Calculated properties

formula	space group	case	method	result	observed
Co8NbTiW2	P3m1	biaxial ε∥ = +2.25%, (11-20) plane	PBEsol	out-of-plane strain ε⊥ for the (11-20) orientation -1.593 %	-
FeNiPt	I4mm	-	PBEsol	magnetic moment 1.30 μB/atom	-
orthorhombic gadolinium scandium oxide	-	-	PBE	highest spin moment of any atom 6.776 μB	-
InNaO	P4/mmm	-	MACE-MPA-0 (machine-learned potential)	Hill shear modulus 37.93 GPa; Hill Young's modulus EH 94.36 GPa; highest zone-center phonon frequency of the computed cell 376.1 cm^-1	-
PdNiSn2	Pmn21	-	vdW-DF	cell volume per atom 20.0 Å^3/atom	-
AuInSn2	P-3m1	-	PET-MAD-S 1.6 (machine-learned potential)	cell volume per atom 26.4 Å^3/atom	-
AlGa6Sb7	R3m	-	r2SCAN	calculated smallest valence-to-conduction band gap at the same k-point 0.219 eV	-
tetragonal La2CoO4	I4/mmm	-	SevenNet-l3i5 (machine-learned potential)	incompressibility 123 GPa	-
AlZn	Fd-3m	-	PBEsol	density of states within about 0.2 eV of the Fermi energy 0.351 states/eV per atom; avg. Fermi velocity vF 13.38 10⁵ m/s	-
KNaNiF4	Fmm2	-2% biaxial strain in the (110) plane	PBE	highest spin moment of any atom 1.579 μB; strain energy 3.664 meV/atom; mean in-plane stress (negative in compression) -1.776 GPa	-
BrCoS	Pmmn	-	LDA	density of states within about 0.2 eV of the Fermi energy 0.271 states/eV per atom	-
TaWC2	R-3m	+1.2% uniaxial strain along [0001]	PBE	density of states within about 0.2 eV of the Fermi energy 0.381 states/eV per atom; avg. Fermi velocity vF 7.471 10⁵ m/s; strain energy 2.036 meV/atom; σ (uniaxial, tension positive) 5.057 GPa	-
TaNbMo2Se8	-	sheet, -0.75% uniaxial strain in its plane, at right angles to a shortest lattice vector	PBE	transverse in-plane strain ε_trans 0.174 %	-
NbO6Pb2Zr	Fm-3m	+1% strain applied along the [110] axis	r²SCAN+rVV10	cell volume per atom 13.8 Å^3/atom	-
3R-molybdenum(IV) telluride	-	-	rVV10	cell volume per atom 26.7 Å^3/atom	MoTe2 (P63/mmc): volume 24.96 Å³/atom (diffraction)
InB4Sb5	Cm	-	r2SCAN	crystallographic density Dx 6.095 g cm⁻³; ⟨dNN⟩ 2.339 Å; a 12.90 Å; lattice constant b 3.853 Å; lattice parameter c 9.595 Å; conventional unit cell angle β 118.8 °	-
boron nitride	-	two-dimensional crystal, biaxial in-plane strain ε = +1.5%	MS2	lowest q = 0 optical phonon frequency ν_opt (minus sign if imaginary) 816.2 cm^-1	-
LiNaSe	F-43m	biaxial ε∥ = -2.25%, (001) plane	LDA	hole conductivity effective mass (directional harmonic mean) 0.644 m_0; strain energy 4.507 meV/atom; mean in-plane stress (negative in compression) -1.523 GPa	-
vacancy-ordered double perovskite cesium hexachlorostannate(IV)	Fm-3m	biaxial ε∥ = -1%, (001) plane	PBE	static εr 6.4	-
GePtSb2Te5	P3m1	-	rev-vdW-DF2	density of states within about 0.2 eV of the Fermi energy 0.633 states/eV per atom	-
Co6Ge6Mg	P6/mmm	biaxial ε∥ = -0.5%, (10-10) plane	SevenNet-l3i5 (machine-learned potential)	cell volume per atom 13.1 Å^3/atom	unstrained Co6Ge6Mg (P6/mmm): volume 13.27 Å³/atom (diffraction)
AgBiSCl2	Cmcm	-	PBE+D3	calculated energy gap 1.05 eV	-
Mn3Sn	P63/mmc	-	LDA	magnetic moment 1.10 μB/atom	-
SrZnF4	Cmc21	-	PET-MAD-S 1.6 (machine-learned potential)	lowest q = 0 optical phonon frequency ν_opt (minus sign if imaginary) 63.81 cm^-1	-
CoFe5Se6	P-3m1	+0.75% strain applied along the [11-20] axis	PBE	calculated energy gap 0.00 eV	-
PbSb2O6-type strontium metaantimonate	P-31m	-	PBEsol	lowest q = 0 optical phonon frequency ν_opt (minus sign if imaginary) 125.1 cm^-1; average high-frequency dielectric constant 3.480; n∞ (orientational average) 1.865; ne − no -0.180	-
yttrium orthotantalate	C2/m	-	PBEsol	average distance from the Y site to its 6 nearest neighbors 2.256 Å	-
O6TeW	P4mm	-	PBEsol	electron band mass 0.32 m_0	-
BiInSr	P6_3/mmc	-	PBE	density of states within about 0.2 eV of the Fermi energy 0.489 states/eV per atom	-
MoNi2Pt2Ti	C2/m	-	PBE	cell volume per atom 14.1 Å^3/atom	-
GdErSe3	Pnma	-	PBE+U	a 11.16 Å; lattice constant b 4.014 Å; lattice parameter c 11.16 Å	-
O6PbSnSr2	Fm-3m	-	r2SCAN	electron band mass 0.14 m_0	-